Calculated properties

## tetragonal MgRb2I4 (I4/mmm)
DFT-r2SCAN results
remark: without LO-TO splitting
highest-frequency Γ mode without LO–TO splitting: 172 cm⁻¹

## chalcopyrite SnBeAs2
DFT-r2SCAN results
remark: without LO-TO splitting
highest-frequency Γ mode without LO–TO splitting: 517 cm⁻¹

## tetragonal W2V5Zr (I4/mmm)
PET-MAD-S 1.6 (machine-learned potential) results
remark: without LO-TO splitting
highest-frequency Γ mode without LO–TO splitting: 284 cm⁻¹

## cubic Si4GeC3 (P-43m), +0.8% isotropic strain within the (001) plane
PET-MAD-S 1.6 (machine-learned potential) results
remark: without LO-TO splitting
highest-frequency Γ mode without LO–TO splitting: 699 cm⁻¹

## CuPbAsO4 (P-1)
DFT-r2SCAN results
remark: without LO-TO splitting
highest-frequency Γ mode without LO–TO splitting: 821 cm⁻¹

## monoclinic NiV5 (P2/m)
HISS results
remark: without LO-TO splitting
highest-frequency Γ mode without LO–TO splitting: 324 cm⁻¹

## Zn3Al (C2/m), -2% biaxial strain in the (010) plane
HISS results
remark: without LO-TO splitting
highest-frequency Γ mode without LO–TO splitting: 305 cm⁻¹

## rhombohedral TiBaO3
PET-OMAD-S (machine-learned potential) results
remark: without LO-TO splitting
highest-frequency Γ mode without LO–TO splitting: 513 cm⁻¹
observed: highest zone-centre phonon 522 cm⁻¹ (single crystal, Raman scattering)

## monoclinic AlGa2InSb2As2 (Cm)
DFT-r2SCAN results
remark: without LO-TO splitting
highest-frequency Γ mode without LO–TO splitting: 336 cm⁻¹

## orthorhombic CaO3 (Aea2)
DFT (LDA) results
remark: without LO-TO splitting
highest-frequency Γ mode without LO–TO splitting: 935 cm⁻¹

## monoclinic Ta2SrO6 (C2/m), sheared by +2.4% between the [100] and [010] axes
DFT-PBEsol results
remark: without LO-TO splitting
highest-frequency Γ mode without LO–TO splitting: 843 cm⁻¹

## rhombohedral Al3CoTi2 (R-3m)
DFT-PBEsol results
remark: without LO-TO splitting
highest-frequency Γ mode without LO–TO splitting: 546 cm⁻¹